DFT results

Formula & Space group & System & Method & Remark & Result & measured \\
\hline
C14H24Pb2 & C2/m & - & G0W0+BSE & - & exciton binding energy (lowest direct state) 2.108 eV; lowest optically allowed excitonic transition energy 5.893 eV; n_BSE(589 nm) 1.688 & - \\
Ga6P4SbAs & C222 & - & PBEsol+D3(BJ) & - & hole effective mass m_h* harmonically averaged over directions 0.146 m_e & - \\
TaMoCo & I4mm & - & DFT-PBEsol & - & volume per atom 15 Å^3/atom & - \\
RbLiZnS2 & I-4m2 & - & PET-MAD-S 1.6 (machine-learned potential) & - & volume per atom 22 Å^3/atom & - \\
CsPbCl3 & Pm-3m & on the lattice of CsPbBr3 & DFT (LDA) & - & hole effective mass m_h* harmonically averaged over directions 0.196 m_e & - \\
MgTe & F-43m & - & MACE-MPA-0 (machine-learned potential) & - & incompressibility 36 GPa & - \\
CFN & I4mm & at 4 GPa & HSE06+D3 & - & volume per atom 13 Å^3/atom & - \\
Co2VSi2 & I4/mmm & - & DFT-HSE06 & - & volume per atom 12 Å^3/atom & - \\
GaS & R-3m & +1.2% uniaxial strain along [11-20] & r2SCAN+D3(BJ) & doubtful & electron effective mass 0.50 m_e & - \\
ordered Al0.5Ga0.5N & P3m1 & -2.4% uniaxial strain along [0001] & DFT-PBEsol & - & electron effective mass 0.24 m_e & - \\
Ba6Mn2N6O & R-3 & - & DFT-PBEsol & - & single-crystal elastic constant C33 84.43 GPa; single-crystal elastic constant C44 23.98 GPa; maximum local spin moment 0.435 μ_B; Poisson's ratio (Hill) 0.278; polycrystalline P-wave velocity 4.179 km/s; polycrystalline transverse sound velocity 2.316 km/s & - \\
CuGeP2 & Pmm2 & - & DFT-r2SCAN & - & theoretical energy gap 0.0 eV & - \\
Sb7O5F11 & C2 & at 2.5 GPa & GW (G0W0 from HSE06) & - & theoretical energy gap 5.8 eV & - \\
Sc4As2Se3 & C2/m & +1.5% uniaxial strain along [010] & SG4 & - & total energy per atom referenced to zero strain 1.363 meV per atom; tension-positive uniaxial stress 1.386 GPa & - \\
VHf2SeS5 & Cm & - & rVV10 & - & lattice parameter along the a axis 6.216 angstrom; b lattice parameter 10.73 angstrom; c-axis length 5.865 angstrom; D_calc 5.493 g cm⁻³; mean nearest-neighbor separation 2.472 angstrom; conventional unit cell angle β 90.55 deg & - \\
ordered PbS0.2Se0.6Te0.2 & R3m & - & PET-OMat-S (machine-learned potential) & without LO-TO splitting & highest-frequency Γ mode without LO–TO splitting 193 cm^-1 & - \\
PtTi7 & Fm-3m & - & PET-OMAD-S (machine-learned potential) & - & volume per atom 16 Å^3/atom & - \\
ordered TaSnS3.5Se0.5 & P3m1 & - & DFT-HSE06 & - & density of states N(E) averaged over approximately E_F ± 0.4 eV 0.256 states/eV per atom & - \\
ScCuS2 & R-3m & - & DFT-r2SCAN & - & theoretical energy gap 1.5 eV & ScCuS2 (P3m1): band gap = 2.05 eV (powder, diffuse reflection spectroscopy) \\
ordered Cs0.25Rb0.25K0.5Cl & P2/m & - & DFT-PBEsol & - & polycrystalline transverse sound velocity 1.786 km/s; Θ_D (elastic) 182.7 K & - \\
Bi2LaGaO6 & R3 & on the lattice of Bi2LaAlO6 & DFT-r2SCAN & - & onset energy of strong light absorption (abs. coeff. 10/μm) 3.490 eV; reflectivity at 589 nm 18.66 %; refractive index at 589 nm 2.521; optical constant k at λ = 589 nm 0.000; refractive index at 193 nm 2.213; optical constant k at λ = 193 nm 1.538 & - \\
C6H14F2N2O10Sn2 & P-1 & at 2 GPa & rev-vdW-DF2 & - & hole effective mass m_h* harmonically averaged over directions 2.225 m_e & - \\
PdCu2Al & P4/mmm & - & SCAN+rVV10 & - & volume per atom 13 Å^3/atom & - \\
TiTa2VS8 & P2/m & - & DFT (LDA) & doubtful & formation enthalpy -1.4 eV per atom & - \\